{"formula": "MnCuSb", "sg": "F-43m", "xc": "r2SCAN", "density ρ [g cm⁻³]": 7.08, "energy above the lowest-energy combination of other phases [meV/atom]": 28, "E_coh per atom [eV/atom]": 3.35, "total density of states (TDOS) at EF [per eV per atom]": 0.09}
{"formula": "HfO2: polar orthorhombic HfO2 with 1 O, 1 Zr and 1 H added, and 1 Hf removed, in charge state −2, structure 591a2f", "xc": "Our DFT code (PBEsol)", "energy relative to the starting structure [eV]": 0.10}
{"formula": "ZrIrZn", "sg": "Pnma", "case": "(210) surface", "xc": "RPBE", "remark": "on (210), nearest to Ir", "DFT-RPBE energy of side-by-side CH4 dissociation products [eV]": 0.35}
{"formula": "orthorhombic ZrSnS3", "sg": "Pnma, no. 62", "xc": "r²SCAN+rVV10", "atomic volume [Å3/atom]": 24, "measured": "volume 23.63 Å³/atom (295 K, diffraction)"}
{"formula": "cubic PdH", "sg": "Fm-3m, no. 225", "xc": "r2SCAN", "atomic volume [Å3/atom]": 9, "measured": "volume 8.12 Å³/atom (diffraction)"}
{"formula": "monoclinic CuP4Se3Cl", "sg": "P2_1/c, no. 14", "xc": "HSE06", "calculated Eg (direct) [eV]": 2.52}
{"formula": "orthorhombic TiCoGa5", "sg": "Cmmm, no. 65", "xc": "r2SCAN", "remark": "the magnetic order is undecided", "site magnetic moment (max.) [Bohr magnetons]": 0.84, "magnetic polarization J [T]": 0.14, "magnitude of the spin polarisation P at the Fermi energy [%]": 8, "min(E_non-FM) − EFM [meV per magnetic atom]": 0.0}
{"formula": "Cd4B6O12Te", "sg": "I-43m", "xc": "r2SCAN", "magnetic moment [Bohr magnetons per atom]": 0.0}
{"formula": "cubic ZnRh2Se4", "sg": "Fd-3m, no. 227", "case": "H interstitial (H_i)", "xc": "the study of a defect (r²SCAN, against HSE06's band edges)", "defect formation energy E_f (EF at midgap, most favorable chemical potentials) [eV]": 1.70}
{"formula": "SnSe, doped with 10^19 cm⁻³ Tl, grown at 500 °C with anion share 1", "xc": "VASP (PBEsol with hybrid band edges)", "log₁₀ of the free-hole density nh in cm⁻³": 19.23, "compensating charge density (log10 of the value in cm⁻³)": 14.14, "base-10 logarithm of the equilibrium solubility in cm⁻³": 20.43, "supersaturation (μ − μ_sat) [eV]": -0.483}
{"formula": "Ru: the Ru(0001) surface with 3 C and 1 O added, structure f1590e", "xc": "Our DFT code (PBEsol)", "energy relative to the starting structure [eV]": 0.46}
{"formula": "half-Heusler VRuSb", "sg": "F-43m, no. 216", "case": "(111) surface plane", "xc": "r²SCAN+rVV10", "remark": "may be polar", "surface formation energy [J/m^2]": 2.1}
{"formula": "copper alloyed with 0.5% zirconium and having 30 nm grains with Σ5(310) boundaries", "xc": "PBE", "GB self-diffusion activation energy (solute-covered boundary) [eV]": 1.36, "E_seg [eV]": -1.80}
{"formula": "hexagonal LaNiCu", "sg": "P-6m2, no. 187", "case": "(10-11) surface plane", "xc": "RPBE", "RPBE activation energy for NH3 dissociation from the gas phase [eV]": 0.38, "RPBE energy barrier for NH3 dissociation from the molecularly adsorbed state [eV]": 0.85, "RPBE transition-state energy for NH3 dissociation [eV]": 0.38, "RPBE molecular adsorption energy of NH3 [eV]": -0.47, "DFT-RPBE energy of side-by-side NH3 dissociation products [eV]": -0.69}
{"formula": "tetragonal Cu2As", "sg": "P4/nmm, no. 129", "case": "(111) surface plane", "xc": "PBE", "work function Φ [eV]": 4.8}
{"formula": "tetragonal PbOF", "sg": "P-4m2, no. 115", "case": "(111) surface plane", "xc": "r2SCAN", "remark": "perhaps lowered by a distortion", "surface formation energy [J/m^2]": 0.2}
{"formula": "BiPO4", "sg": "I41/amd", "xc": "r2SCAN", "ε∞ (r2SCAN)": 3.93}
{"formula": "Zn-doped GaAs (10^18.4 cm⁻³) grown at 400 °C with an anion share of 0.6", "xc": "HSE (33% exact exchange) defect energies in mass action", "remark": "an upper limit", "compensating charge density (log10 of the value in cm⁻³)": 12}
{"formula": "Tl knocked out of GaAs at +1% strain", "xc": "VASP (LDA)", "critical electron energy for knock-on displacement [keV]": 647, "EFP [eV]": 5.00, "activation energy for return [eV]": 0.195, "pair relaxation volume ΔV_rel [Å^3]": -1.47}
{"formula": "tetragonal Ta3Si", "sg": "P4_2/n, no. 86", "xc": "r2SCAN", "density ρ [g cm⁻³]": 14.13, "energy above the lowest-energy combination of other phases [meV/atom]": -22, "E_coh per atom [eV/atom]": 7.62, "total density of states (TDOS) at EF [per eV per atom]": 0.49, "measured": "density 14.11 g/cm³ (PTi3 type)"}
{"formula": "B11 TiAu", "xc": "r²SCAN+rVV10", "formation enthalpy [eV/atom]": -0.5}
{"formula": "rhombohedral Tb5Al4C6H2", "sg": "R3m, no. 160", "xc": "r2SCAN", "remark": "4f moments left out", "magnetic moment [Bohr magnetons per atom]": 0.0}
{"formula": "trigonal SrCd2I6", "sg": "P-31m, no. 162", "xc": "r²SCAN+rVV10", "formation enthalpy [eV/atom]": -1.1}
{"formula": "monoclinic K3BO3", "sg": "P2_1/c, no. 14", "case": "H interstitial (H_i)", "xc": "the study of a defect in DD-RSH-CAM (on r²SCAN+rVV10's structures)", "interstitial H donor level below the CBM (DD-RSH-CAM) [eV]": 2.57, "DD-RSH-CAM acceptor ionisation energy of the defect, measured from the valence band edge [eV]": 4.92, "DD-RSH-CAM depth of the defect's deepest level from the nearer band edge [eV]": 2.57}